face-centered cubic Nb; MACE-MPA-0 (machine-learned potential) (remark: doubtful: the cell is unstable against strain in DFT); C11 73.90 GPa; C12 251.0 GPa; C44 -61.99 GPa
CdSn2GeO4 in Cm, monoclinic, 4.5 GPa; optB88-vdW; mean atomic volume 15.5 Å³ per atom
NbZr2Mo3N6 in P3m1, trigonal; MACE-MPA-0 (machine-learned potential); heat of formation -0.79 eV atom⁻¹
In2PAs in P-4m2, tetragonal, +0.75% [001] uniaxial strain; PBEsol (remark: without LO-TO splitting); maximum zone-center phonon frequency (no LO-TO splitting) 293 cm-1
TaZr4Ti3Si8 in Pm; MACE-MPA-0 (machine-learned potential); heat of formation -0.80 eV atom⁻¹
WMoS4 in Cm, monoclinic, -3.6% biaxial strain in (100), no Poisson relaxation; GFN1-xTB (tight binding); computed direct gap Eg,dir 1.704 eV [experiment: unstrained WMoS4 (alloy, P63/mmc): smallest direct gap 1.92 eV (80 K, reflectance)]
IrCo2PtSi4 in Pm; PBEsol; crystallographic density Dx 9.871 g/cm3; mean nearest-neighbour distance 2.316 Å; a-axis lattice constant 5.279 Å; length of lattice vector b 3.277 Å; length of lattice vector c 6.005 Å; cell angle beta (conventional cell) 90.64 degrees
PbBiO2Cl in Cmcm; PET-MAD-S 1.6 (machine-learned potential); mean atomic volume 19.8 Å³ per atom [experiment: volume 19.49 Å³/atom (diffraction)]
SnTe in P63/mmc, hexagonal; PET-OMat-S (machine-learned potential); mean atomic volume 41.3 Å³ per atom [experiment: SnTe (Fm-3m): volume 31.45 Å³/atom (diffraction)]
h-BN, 4.5 GPa; GFN1-xTB (tight binding); mean atomic volume 7.9 Å³ per atom [experiment: BN (P63/mmc) at ambient pressure: volume 9.04 Å³/atom (diffraction)]
CoNi3Ge4 in R3; PBE; heat of formation -0.17 eV atom⁻¹
TiPt2NiSi4 in Pm, monoclinic, uniaxially strained by +2.25% along [010], zero transverse strain; MACE-MPA-0 (machine-learned potential); E_strained − E_unstrained 3.423 meV/atom; axial stress under uniaxial loading (tensile positive) 3.260 GPa
AuAg2PdIn in R3m, rhombohedral; PBEsol; mean atomic volume 17.3 Å³ per atom
Au2PbSb2 in Cmcm, orthorhombic; LDA (remark: doubtful: it includes the strain energy of another functional's geometry); heat of formation 0.31 eV atom⁻¹
ZnO in F-43m, cubic, +1.6% [111] uniaxial strain; HSE06@PBE; computed direct gap Eg,dir 2.318 eV [experiment: unstrained ZnO (zinc blende, F-43m): band gap 3.27 eV]
Sn3Si5 in Cm, monoclinic, -3.6% [100] uniaxial strain; LDA; distance from Sn to its farthest first-shell neighbor 2.710 Å; mean lateral strain ε_lat 0.812 %
Nb2S5 in P2/m, monoclinic; PBE; mean atomic volume 24.7 Å³ per atom
Mg3SSeTe in P3m1, trigonal, +0.5% [11-20] uniaxial strain; r2SCAN+rVV10; hole conductivity effective mass (directional harmonic mean) 0.524 mₑ
TaNbRu2 in P4/mmm, tetragonal; optB88-vdW; heat of formation -0.27 eV atom⁻¹
Nb5N6 in P63/mcm, hexagonal, -1.5% (10-10) biaxial strain; PBE; length of lattice vector c 10.25 Å; crystallographic density Dx 7.554 g/cm3; mean nearest-neighbour distance 2.133 Å; shortest N–neighbor distance in the first coordination shell 2.118 Å; distance from N to its farthest first-shell neighbor 2.199 Å; out-of-plane strain normal to (10-10) 1.069 % [experiment: unstrained Nb5N6 (P63/mcm): a = 5.193, c = 10.38 Å (diffraction)]
SiO2 in Ima2, +2.25% biaxial strain in the (100) plane; PBE (remark: doubtful); hole conductivity effective mass (directional harmonic mean) 3.548 mₑ
tetragonal Mo5Si3 in I4/mcm; optB88-vdW; computed band gap Eg 0.00 eV [experiment: band gap 0 eV (metallic, no gap)]
W3MoSi8 in P2/m; PET-OMAD-S (machine-learned potential); mean atomic volume 13.3 Å³ per atom
Cd4S3Se in P3m1, trigonal; PBEsol; mean atomic volume 25.6 Å³ per atom
InGa2NAs2 in P3m1, trigonal; PBEsol; heat of formation 0.00 eV atom⁻¹
Sc3InGaN5 in Cm, monoclinic, -2.4% (001) biaxial strain; PBEsol; computed direct gap Eg,dir 1.279 eV
ZrSi3O8 in P2/m, monoclinic; HSE06@PBE; computed band gap Eg 3.27 eV
NaSi in C2/c; PBEsol; a-axis lattice constant 11.93 Å; length of lattice vector b 6.403 Å; length of lattice vector c 10.93 Å; crystallographic density Dx 1.831 g/cm3; mean nearest-neighbour distance 2.658 Å; cell angle beta (conventional cell) 117.3 degrees [experiment: a = 12.157, b = 6.549, c = 11.159 Å (powder XRD, on the paper's own axes)]
Cr2NbMoN4 in P3m1, trigonal; PBEsol; mean atomic volume 9.1 Å³ per atom
willemite-II Si3N4; r2SCAN+D4; conduction-band effective mass 0.60 mₑ [experiment: Si3N4 (amorphous): electron mass 0.5 m_e (film, approximate value)]
InGaAs2 in P3m1; PET-MAD-S 1.6 (machine-learned potential); C44 26.88 GPa; ν_VRH 0.270; hardness (Vickers, empirical estimate) 4.780 GPa; speed of sound (longitudinal, polycrystalline) 4.306 km s⁻¹; polycrystalline transverse sound velocity 2.419 km s⁻¹; elastic Debye temperature θD 271.7 K
SnGe2Se3 in P4/mmm, tetragonal; r2SCAN+rVV10; computed band gap Eg 0.00 eV